{"compound": "CsAg2BrCl2", "space_group": "Cmcm, orthorhombic", "method": "r²SCAN", "atomic volume [Å³/atom]": 31.9}
{"compound": "LaIrSn3", "space_group": "I4mm, tetragonal", "method": "r2SCAN+SOC", "atomic volume [Å³/atom]": 25.3}
{"compound": "Cs3KS2", "space_group": "P-4m2, tetragonal", "method": "HSE", "atomic volume [Å³/atom]": 42.9}
{"compound": "Ba6Mg5Ag", "space_group": "Cmmm, orthorhombic", "method": "r²SCAN", "atomic volume [Å³/atom]": 40.5}
{"compound": "SrCo2Sb2", "space_group": "I4/mmm, tetragonal", "method": "r2SCAN+rVV10", "atomic volume [Å³/atom]": 20.8}
{"compound": "SnGeTe2S2", "space_group": "C2, monoclinic", "method": "MS1", "atomic volume [Å³/atom]": 33.8}
{"compound": "Cd2STe", "space_group": "Pmn2_1, orthorhombic", "method": "r²SCAN", "atomic volume [Å³/atom]": 29.9}
{"compound": "YHfTiRh3", "space_group": "I4/mmm, tetragonal", "method": "r²SCAN", "atomic volume [Å³/atom]": 17.4}
{"compound": "HfAu4Hg", "space_group": "C2/m, monoclinic", "method": "BEEF-vdW", "remark": "doubtful: it relaxed to a cell whose proportions differ from the given one's by over 8%", "atomic volume [Å³/atom]": 20.0}
{"compound": "PtCu5Ni", "space_group": "P1, triclinic", "method": "PET-OMat-S (machine-learned potential)", "atomic volume [Å³/atom]": 12.3}
{"compound": "SnPb3Se4", "space_group": "C2/m, monoclinic", "method": "r2SCAN+rVV10", "atomic volume [Å³/atom]": 31.0}
{"compound": "Cr3Pd", "space_group": "Pm-3n, cubic", "method": "r²SCAN", "atomic volume [Å³/atom]": 12.3}
{"compound": "MgHfSn2", "space_group": "R-3m, rhombohedral", "method": "PET-OMAD-S (machine-learned potential)", "atomic volume [Å³/atom]": 21.9}
{"compound": "Ca2Pd6Ga", "space_group": "C2/m, monoclinic", "method": "r2SCAN+rVV10", "atomic volume [Å³/atom]": 17.8}
{"compound": "alpha-MnS", "space_group": "Fm-3m", "measured": "volume 17.82 Å³/atom (diffraction)", "method": "GGA-PBEsol", "atomic volume [Å³/atom]": 15.0}
{"compound": "Hf3ZrIn3", "space_group": "P6_3/m, hexagonal", "method": "GGA-PBEsol", "atomic volume [Å³/atom]": 21.4}
{"compound": "ScTeSe", "space_group": "Cmcm, orthorhombic", "method": "r2SCAN+rVV10", "atomic volume [Å³/atom]": 26.6}
{"compound": "Fe2CoSi", "space_group": "I4/mmm", "method": "r²SCAN", "remark": "doubtful", "atomic volume [Å³/atom]": 11.2}
{"compound": "HfSnS3Se", "space_group": "Imm2, orthorhombic", "method": "r²SCAN", "atomic volume [Å³/atom]": 24.5}
{"compound": "Pt4Ag", "space_group": "C2/m, monoclinic", "method": "r²SCAN", "atomic volume [Å³/atom]": 15.6}
{"compound": "Y9ZnGa2", "space_group": "Cmmm, orthorhombic", "method": "PET-MAD-S 1.6 (machine-learned potential)", "atomic volume [Å³/atom]": 28.3}
{"compound": "SrPdIn2Ga2", "space_group": "Cmc2_1, orthorhombic", "method": "GGA-PBEsol", "atomic volume [Å³/atom]": 21.8}
{"compound": "SrCa2N2", "space_group": "P-3m1, trigonal", "method": "PET-OMat-S (machine-learned potential)", "atomic volume [Å³/atom]": 19.0}
{"compound": "ScNi2Pt2Au", "space_group": "Imm2", "method": "PET-OMat-S (machine-learned potential)", "atomic volume [Å³/atom]": 15.3}
{"compound": "MgLaGa2Al", "space_group": "I-4m2, tetragonal", "method": "r²SCAN", "atomic volume [Å³/atom]": 21.4}
{"compound": "RbMgBi", "space_group": "P4/nmm", "method": "r²SCAN", "atomic volume [Å³/atom]": 36.0}
{"compound": "Sc3URe8", "space_group": "P3m1, trigonal", "method": "MACE-MPA-0 (machine-learned potential)", "atomic volume [Å³/atom]": 17.7}
{"compound": "Au2Cu3", "space_group": "R-3m, rhombohedral", "method": "PET-MAD-S 1.6 (machine-learned potential)", "atomic volume [Å³/atom]": 14.8}
{"compound": "CsTl3K4S4", "space_group": "Pm, monoclinic", "method": "GGA-PBEsol", "atomic volume [Å³/atom]": 30.4}
{"compound": "Pd8Al2Sb", "space_group": "C2/m, monoclinic", "method": "GGA-PBEsol", "atomic volume [Å³/atom]": 15.0}
{"compound": "Ca4Pd3PtIn2", "space_group": "P1, triclinic", "method": "HSE", "atomic volume [Å³/atom]": 23.2}
{"compound": "Ta3WC4", "space_group": "C2/m, monoclinic", "method": "r²SCAN", "atomic volume [Å³/atom]": 10.9}